Simulation summary

formula	space group	case	measured	method	remark	result
K4PCl	R-3m	-	-	PET-OMAD-S (machine-learned potential)	-	elastic stiffness coefficient c44 6.71 GPa
Ga2AlN3	R3	+1.2% biaxial strain in the (0001) plane	Ga2AlN3 (alloy, P63mc): band gap = 4.09 eV (film, photoluminescence peak)	HSE06@PBE	-	theoretical minimum vertical band gap 3.515 eV
Cu2WS4	-	2D sheet	-	DFT (r2SCAN)	-	hole eff. mass (directional harmonic avg.) 0.573 mₑ
D022 TaAl3	-	-	-	DFT (PBEsol)	-	ρ_0λ within the basal plane 54.97 10⁻¹⁶ Ω m²; c-axis resistivity–mean free path product 38.33 10⁻¹⁶ Ω m²
CuInTe2	C2/m	under biaxial strain of -0.5% in the (100) plane	-	LDA (VWN)	-	average DOS within approximately ±0.2 eV of the Fermi level 0.661 states/eV per atom; mean Fermi speed 5.886 10⁵ m/s
α-Ti2O3	-	-	density = 4.6 g/cm³ (trigonal), a = 5.139, c = 13.659 Å (D5_1)	DFT (PBE)	-	crystal density 4.535 g/cm³; average nearest-neighbor distance 2.021 angstrom; a-axis length 5.101 angstrom; cell parameter along the c axis 14.01 angstrom; mean Ti-site bond distance (CN = 6) 2.050 angstrom
Mg2H2GeO5	Imm2	-	-	TPSS	-	theoretical bandgap energy 4.02 eV
Be3MgS2Te2	R3m	-	-	DFT (PBE)	without LO-TO splitting	highest optical phonon frequency at Γ 578 1/cm
layered perovskite Sr2MoO4	I4/mmm	-	-	DFT (PBE)	-	average DOS within approximately ±0.4 eV of the Fermi level 0.351 states/eV per atom
1T-HfS2	-	under biaxial strain of +1.5% in the (0001) plane	-	optB88-vdW	-	cell volume per atom 22.8 Å³ per atom
PbSi3C2Ge2	Cm	-	-	DFT (PBEsol)	-	formation enthalpy 0.33 eV per atom
Cu2ScGaO4	P-3m1	-	-	DFT (PBEsol)	-	theoretical minimum vertical band gap 1.532 eV
Fe2RhPtB4	Pm	-	-	DFT (PBEsol)	-	mean Rh-site bond distance (CN = 7) 2.235 angstrom
LiBSe2	R3m	-	-	MACE-MPA-0 (machine-learned potential)	-	cell volume per atom 18.7 Å³ per atom
InSe	Pnnm	-	InSe (hexagonal): Debye temperature = 190 K	DFT (PBEsol)	-	Debye temperature from elastic constants 195.6 K
Ti2Rh	I4/mcm	-	-	DFT (PBEsol)	-	formation enthalpy -0.43 eV per atom
InGa2P3	P3m1	+1% biaxial strain in the (0001) plane	-	GLLB-SC	-	theoretical minimum vertical band gap 1.804 eV
Co4NiGe	P-6m2	-	-	DFT (r2SCAN)	-	a-axis length 3.988 angstrom; cell parameter along the c axis 4.919 angstrom; crystal density 8.999 g/cm³; average nearest-neighbor distance 2.328 angstrom; d_min(Co–first shell) 2.302 angstrom; longest Co bond length in the first coordination shell 2.629 angstrom
CoFe	Cmmm	under biaxial strain of -2% in the (001) plane	unstrained Fe0.5Co0.5 (alloy): ordered moment = 2.9 μB (for Fe, neutron diffraction)	DFT (PBEsol)	-	average DOS within approximately ±0.2 eV of the Fermi level 0.923 states/eV per atom; spin polarisation of the electronic states near the Fermi level -58.67 %; max. atomic spin moment m_s 2.506 Bohr magnetons; ΔE vs. the undeformed cell 13.40 meV atom⁻¹; mean in-plane stress (negative in compression) -9.076 GPa
Li2ZrWO6	R3	-	-	vdW-DF-cx	doubtful	CBM effective mass 1.18 mₑ
HfTiSe4	-	sheet	-	DFT (r2SCAN)	-	valence band maximum below the vacuum level 5.63 eV
Sr2ZrRuO6	I4/m	+2% uniaxial strain along [001], other dimensions held	-	DFT (PBE)	-	average DOS within approximately ±0.2 eV of the Fermi level 0.281 states/eV per atom; spin polarisation of the electronic states near the Fermi level -99.16 %; max. atomic spin moment m_s 1.411 Bohr magnetons; ΔE vs. the undeformed cell 4.895 meV atom⁻¹; σ_uniaxial (tensile > 0) 5.924 GPa
ordered In0.5Al1.5O3	Pm	-	-	SevenNet-l3i5 (machine-learned potential)	-	lowest zone-centre optic mode frequency (negative when imaginary) -88.03 1/cm
Pb2Si3C3Sn2	R3m	-	-	DFT (PBEsol)	-	cell volume per atom 18.6 Å³ per atom
SnSiSSe3	P3m1	-	-	rev-vdW-DF2	doubtful: it includes the strain energy of another functional's geometry	formation enthalpy -0.33 eV per atom
Li8HfO6	R-3	-	-	DFT (PBEsol)	-	cell volume per atom 8.8 Å³ per atom
ordered In0.5Sc0.5N	P3m1	-	-	DFT (r2SCAN)	-	formation enthalpy -1.01 eV per atom
ordered RbTa0.5Nb0.5O3	Pmm2	-	-	HSE06@PBE	-	theoretical bandgap energy 4.12 eV
Ni5Zn2Al3	P4/mmm	under biaxial strain of +2% in the (100) plane	-	DFT (PBE)	-	cell parameter along the c axis 15.07 angstrom; crystal density 6.839 g/cm³; average nearest-neighbor distance 2.504 angstrom; d_min(Zn–first shell) 2.528 angstrom; longest Zn bond length in the first coordination shell 3.043 angstrom; lattice strain Δd/d_0 of the (100) planes -2.673 %
Sr2ScNbO6	I4/m	uniaxial strain ∥ [100]: -1.5%	-	MACE-MPA-0+D3(BJ) (machine-learned potential)	-	cell volume per atom 13.2 Å³ per atom
Ba2BiTaO6	R-3	under biaxial strain of +0.8% in the (0001) plane	-	DFT (r2SCAN)	-	ΔE vs. the undeformed cell 1.479 meV atom⁻¹; mean in-plane stress (negative in compression) 1.870 GPa
CdZn5S3Se3	Cm	under biaxial strain of +3% in the (100) plane	-	PW91	-	hole eff. mass (directional harmonic avg.) 0.370 mₑ